DFT results

Nb2SeS (No. 8) by r2SCAN => formation enthalpy -0.86 eV per atom
Co2B (I4/mcm) by HSE06 => computed band gap 0.00 eV [observed: band gap 0 eV (a metal, no gap)]
SnCl3Br (No. 31) by r2SCAN => directionally averaged hole effective mass (harmonic mean) 2.615 mₑ
cubic perovskite PbSnO3 by r²SCAN+rVV10 => 50th-percentile optical transition energy 6.452 eV
Co3Pd (P-6m2), on the lattice of Co3Ni by PBEsol => total magnetic moment per atom 1.26 μB per atom
Zr4S2Se5Te (P3m1) by LDA => volume 23.2 Å^3/atom
D03 Fe3Ge, under uniaxial strain of +0.5% in the [111] direction by MS2 => volume 11.5 Å^3/atom [observed: unstrained Fe3Ge (P63/mmc): volume 12.21 Å³/atom (diffraction)]
Rb2SbSeCl5 (I4mm) by LDA => volume 26.0 Å^3/atom
MgGa6Al (No. 123), under an applied pressure of 10 GPa by LDA => DOS within ~0.2 eV of E_F 0.342 states/eV per atom
RbCrVCl6 (No. 163), +1.5% (0001) biaxial strain, out-of-plane dimension fixed by HSE06 => computed band gap 2.06 eV
VMo2TaSe8 (No. 156), in the VMo2TaS8 lattice by r²SCAN+rVV10 => total magnetic moment per atom 0.14 μB per atom
LaYO3 (No. 148), ordering with R-3 symmetry, 50% of pairs unlike by r2SCAN => volume 16.0 Å^3/atom
ZnBi2Se4 (No. 160) by optB88-vdW => volume 30.7 Å^3/atom
Ir3Ge (No. 221) by MS-B86bl => DOS within ~0.2 eV of E_F 0.958 states/eV per atom, Fermi velocity averaged over the Fermi surface 2.869 10⁵ m/s
HgZn4Se2Te3 (No. 160) by PBEsol => volume 26.9 Å^3/atom
RuCo2Ni2 (C2/m) by PBEsol => formation enthalpy 0.10 eV per atom